With PET-OMAD-S (machine-learned potential), we obtain for rock-salt hafnium carbide (pressurized to 8 GPa) a K_0 of 266 GPa. As measured, HfC (Fm-3m) at ambient pressure has a bulk modulus of 241 GPa (298 K). With LDA, we obtain for zinc-blende aluminum antimonide a K_0 of 56 GPa. As measured, it has a bulk modulus of 58 GPa (zincblende). With rev-vdW-DF2, we obtain for graphite (carbon) [P6₃/mmc] (under biaxial strain of +2.4% in the (0001) plane) a K_0 of 128 GPa. Experimentally, unstrained C (graphite, P63/mmc) has a bulk modulus of 35.8 GPa. Calculations on B1 rubidium fluoride with SCAN yield a K_0 of 32 GPa. Measurements on it find a bulk modulus of 27.1 GPa (NaCl structure). Calculations on face-centered cubic lanthanum with AM05 yield a K_0 of 28 GPa. When it is measured, the bulk modulus is 24.8 GPa (fcc). Calculations on Ta₃WC₂ [P3m1] with PET-MAD-S 1.6 (machine-learned potential) yield a K_0 of 266 GPa. Calculations on ordered AlSb₀.₂₅As₀.₇₅ [P-43m] with PBEsol yield a K_0 of 66 GPa. With PBEsol, we obtain for ZrSc₃N₄ [Pm-3m] a K_0 of 232 GPa. Calculations on K₄IF₃ [Pm-3m] with PET-OMAD-S (machine-learned potential) yield a K_0 of 20 GPa. With PBEsol, we obtain for BaAlGe [P-6m2] a K_0 of 48 GPa. Calculations on NiPt3Al4 [Im-3m] with PBEsol yield a K_0 of 194 GPa. With LDA, we obtain for wurtzite mercury sulfide a K_0 of 67 GPa. When HgS (cinnabar, P3121) is measured, the bulk modulus is 19.4 GPa (powder, compressibility data). With r2SCAN, we obtain for fcc copper a K_0 of 164 GPa. In experiments on Cu (Fm-3m), the bulk modulus is 140 GPa (fcc). Calculations on Mg₂Si (magnesium silicide) [Fm-3m] (under biaxial strain of -0.8% in the (001) plane) with PBEsol yield a K_0 of 60 GPa. In the lab, unstrained Mg2Si (Fm-3m) shows a bulk modulus of 57 GPa. With PBEsol, we obtain for ordered Sc₀.₅Al₀.₅N [P4/nmm] (under biaxial strain of +1.6% in the (001) plane) a K_0 of 203 GPa. With r2SCAN, we obtain for MoGeSi [P4/nmm] a K_0 of 193 GPa. With PBEsol, we obtain for RuCuAl [F-43m] a K_0 of 160 GPa. With MACE-MPA-0 (machine-learned potential), we obtain for Ga2PAs [R-3m] a K_0 of 83 GPa. Calculations on MoZrN₂ [P4/nmm] with SevenNet-0 (machine-learned potential) yield a K_0 of 241 GPa. Calculations on CuAu-ordered InGaSb2 [P-4m2] with PBEsol yield a K_0 of 47 GPa. With PBEsol, we obtain for B2 nickel monoaluminide [Pm-3m] (pressurized to 5 GPa) a K_0 of 196 GPa. Measurements on NiAl (Pm-3m) at ambient pressure find a bulk modulus of 166 GPa. With PET-MAD-S 1.6 (machine-learned potential), we obtain for RuIrAgCu [P3m1] a K_0 of 184 GPa. With PBEsol, we obtain for zinc-blende GaSb [F-43m] (at 6 GPa) a K_0 of 79 GPa. Measurements on GaSb (4-coordinated, F-43m) at ambient pressure find a bulk modulus of 56.1 GPa. Calculations on InAuPdGe [P3m1] with PBEsol yield a K_0 of 107 GPa. With PBEsol, we obtain for zinc-blende cadmium telluride [F-43m] a K_0 of 41 GPa. When it is measured, the bulk modulus is 42.4 GPa. With MACE-MPA-0 (machine-learned potential), we obtain for NbWAlC [P63mc] a K_0 of 184 GPa. With PBEsol, we obtain for ordered Ba₀.₂₅Sr₀.₇₅Cl₂ [Pm-3m] a K_0 of 37 GPa. With EAM (force field), we obtain for TaTiAl₆ [Cmmm] a K_0 of 96 GPa. Calculations on hexagonal gallium nitride with PBEsol yield a K_0 of 190 GPa. Measurements on it find a bulk modulus of 207 GPa (wurtzite, single crystal, X-ray diffraction). Calculations on TiVGe₂ [P4/mmm] with MACE-MPA-0 (machine-learned potential) yield a K_0 of 128 GPa. With PBEsol, we obtain for zinc-blende indium phosphide a K_0 of 67 GPa. In experiments on InP (F-43m), the bulk modulus is 72.47 GPa. With LDA, we obtain for Ca3PCl3 [Pm-3m] a K_0 of 50 GPa.